Computed values

Cs₄Mg₂Cd₂AsP₃ (No. 42) was studied in DFT-r2SCAN, where its mean atomic volume equals 30.1 Å³ per atom.
RbLi₂InCl₆ (No. 148) was studied in PET-MAD-S 1.6 (machine-learned potential), where its mean atomic volume equals 27.8 Å³ per atom.
Within N12, HgCu2Bi (Pmmn) is found to have a mean atomic volume of 19.7 Å³ per atom.
La₂SH₄ (No. 166) was studied in TM, where its mean atomic volume equals 14.4 Å³ per atom.
ordered In₀.₅Ga₀.₅ (No. 227) was studied in DFT-r2SCAN, where its mean atomic volume equals 22.6 Å³ per atom.
Within DFT-PBEsol, Cs₃SbTe₃ (No. 160) is found to have a mean atomic volume of 45.1 Å³ per atom.
A-type La₂O₃ was studied in DFT-r2SCAN, where its mean atomic volume equals 16.4 Å³ per atom. In the lab, La2O3 (Ia-3) shows a volume of 18.62 Å³/atom (diffraction).
Within DFT (LDA), ScAgGa (No. 187) is found to have a mean atomic volume of 17.2 Å³ per atom.
TaPt₆Sn (No. 123) was studied in DFT-HSE06, where its mean atomic volume equals 15.9 Å³ per atom.
Within PET-OMAD-S (machine-learned potential), YScIn₂N₄ (No. 139) (under 8 GPa) is found to have a mean atomic volume of 12.2 Å³ per atom.
BaSrCa₄P₄ (No. 12) was studied in PBE0, where its mean atomic volume equals 29.7 Å³ per atom.
CaFePtSi₂ (No. 119) was studied in DFT-r2SCAN, where its mean atomic volume equals 16.1 Å³ per atom.
GaSb was studied in PET-OMAD-S+D3(BJ) (machine-learned potential), where its mean atomic volume equals 27.5 Å³ per atom.
Within DFT-r2SCAN, KCaCoH6 (F-43m) is found to have a mean atomic volume of 10.8 Å³ per atom.
Within DFT-r2SCAN, PtCuGa (No. 194) is found to have a mean atomic volume of 13.6 Å³ per atom.
La₂TeSeS (No. 10) was studied in PET-OMat-S+D3(BJ) (machine-learned potential), where its mean atomic volume equals 32.4 Å³ per atom.